DFT results

ZrNbRh6 (P63/mmc) | r2SCAN | shear modulus: 129 GPa | Young's modulus: 330 GPa
Cu2NiSiO5 (P1) | HSE06 | frequency of the strongest infrared line in HSE06: 871 cm⁻¹ | strength of the strongest infrared line in HSE06: 959 km/mol per formula unit | strength per volume of all the infrared lines in HSE06: 61.97 km/mol per Å³ | share of the strongest infrared line in the strength of all, in HSE06: 15 % | highest vibration at Γ, without the longitudinal shift, in HSE06: 939 cm⁻¹
Sc2RuAg3 (P4/mmm) | r2SCAN | density: 8.00 g/cm³ | energy above competing phases: 13 meV/atom | cohesive energy: 4.18 eV/atom | states at Fermi level: 0.34 per eV per atom
BaMgPb (P4/nmm) | Meep, on r2SCAN | wire-grid extinction ratio at 365 nm: 30.2 dB | wire-grid transmittance at 365 nm: 68 %
calcium selenogallate (CaGa2Se4) (Fddd) | r2SCANh (remark: without LO-TO splitting) | top optical phonon: 300 cm-1
Ba2Ag2ThSe5 (C2/m) | HSE06, with r2SCAN's spin-orbit correction | calculated band gap in the photodiode: 1.67 eV
CdAlSbSe (I212121) | r2SCAN | volume: 29 Å³/atom
strontium dioxide (SrO2) (I4/mmm) | r2SCAN | volume: 14 Å³/atom; vs measured: volume 13.76 Å³/atom (diffraction)
Sc2MgZn3 (P-3m1) | r2SCAN | resistivity at 300 K of a square wire 8 nm wide in r2SCAN: 54.4 μΩ cm
Pb2Ti3O8 (C2/m) | HSE06 | calculated band gap: 3.1 eV
AgMnO2 (C2/m) | r2SCAN+U | bulk modulus: 122 GPa
ilmenite-type calcium metastannate | r2SCANh (remark: without LO-TO splitting) | top optical phonon: 637 cm-1
Bi2FeTe4 (Pnma) | r2SCAN | energy of formation: -0.1 eV/atom
Ag2HgSiTe3Se (P1), carriers: holes, per-atom: 0.05 | r2SCAN | superconducting temperature with 0.05 holes per atom in r2SCAN: 1.4 K | superconducting temperature by anisotropic theory with 0.05 holes per atom in r2SCAN: 1.5 K | electron-phonon coupling λ with 0.05 holes per atom in r2SCAN: 0.712 | logarithmic mean energy of the phonons that couple with 0.05 holes per atom in r2SCAN: 4.0 meV
monoclinic lanthanum orthoniobate | r2SCAN+rVV10 | shear modulus: 50 GPa | Young's modulus: 133 GPa
HfAl (P4/mmm) | r2SCAN | density: 9.16 g/cm³ | energy above competing phases: 85 meV/atom | states at Fermi level: 0.65 per eV per atom; vs measured: HfAl (Bf type, Cmcm): density 8.97 g/cm³ (powder, directly measured density)
Cu2SiS3 (Cmc21) | HSE06 | calculated band gap: 2.4 eV; vs measured: Cu2SiS3 (Cc): band gap 2.56 eV (powder)
Nb4CoSi (P4/mcc) | r2SCAN with the coupling to phonons | Sommerfeld coefficient γ in r2SCAN, with any correction for spin-orbit coupling: 23.06 mJ/(mol K²)
copper aluminium disulphide (CuAlS2) (R-3m) | HSE06 | calculated least direct gap: 3.40 eV | density: 3.45 g/cm³ | energy above competing phases: 107 meV/atom; vs measured: CuAlS2 (I-42d): density 3.45 g/cm³; CuAlS2 (chalcopyrite, I-42d): band gap 3.5 eV (direct)
(101)-oriented LiGdCuTe4 surface (Pmm2) | r2SCAN | surface energy: 0.1 J/m2
KAg2SbS4 (I-42m) | r2SCAN+rVV10, harmonic | lowest optical phonon at Γ (negative if imaginary) by r2SCAN: -11 cm⁻¹ | highest phonon at Γ without the LO shift by r2SCAN: 379 cm⁻¹ | lowest phonon among the waves that double the cell (negative if imaginary) by r2SCAN: 19 cm⁻¹ | most imaginary phonon (negative, or 0 if there is none) by r2SCAN: -11 cm⁻¹ | top of the phonon spectrum by r2SCAN: 392 cm⁻¹
SnSi2S6 (C2/c) | perturbation theory (r2SCAN) | electronic permittivity, as AMSET was given it: 5.5
Li2LaAu (Pmmn) | Eliashberg theory (on r2SCAN's linear response, with PBEsol's spin-orbit correction) | Sommerfeld coefficient γ in r2SCAN, with any correction for spin-orbit coupling: 7.98 mJ/(mol K²) | superconducting temperature by anisotropic Eliashberg theory in r2SCAN, with any correction for spin-orbit coupling: 0.6 K | electron-phonon coupling λ: 0.51 | superconducting temperature by isotropic Eliashberg theory: 0.6 K | London penetration depth without defects in r2SCAN, with any correction for spin-orbit coupling: 89 nm | coherence length without defects in r2SCAN, with any correction for spin-orbit coupling: 509 nm
HgIn2Te2 (P21/m) | r2SCAN+rVV10 | volume: 30 Å³/atom
hafnium oxysulfide (HfOS) (P213) | HSE06 | calculated least direct gap: 4.78 eV | calculated band gap with spin-orbit coupling: 3.89 eV
Sr2W3O10 (C2/m) | r2SCANh | net moment: 0.0 μB/atom
Y2HfO5 (Cmcm) | a fit to the RPA's screening (on r2SCAN's bands) | inverse range of the screening: 1.36 Å⁻¹
IrGa2 (Fm-3m) | r2SCAN+rVV10 | ratio of the second-greatest to the greatest of the three principal plasma energies: 1 | share of sunlight that a flat surface absorbs: 30 % | transmittance of daylight through a film 10 nm thick: 32 % | plasmonic quality −ε1/ε2 at 633 nm: 0.91 | reflectance at 633 nm: 67 % | contrast of the reflectance between polarisations at 633 nm: 0 points
TiOF (P4/mmm) | r2SCAN+D4 | calculated band gap: 0.0 eV
(210)-oriented NbSi surface (Pnma) | r2SCAN | work function: 4.4 eV
ScZr5N6 (C2/m) | r2SCAN | energy of formation: -2.0 eV/atom
Mg3HgTe4 (P-43m) | r2SCAN+rVV10 | hydrostatic piezoelectric coefficient: 0.0 pC/N | largest piezoelectric shear coefficient: 7.23 pC/N | largest coupling of a shear thickness vibration: 1.1 %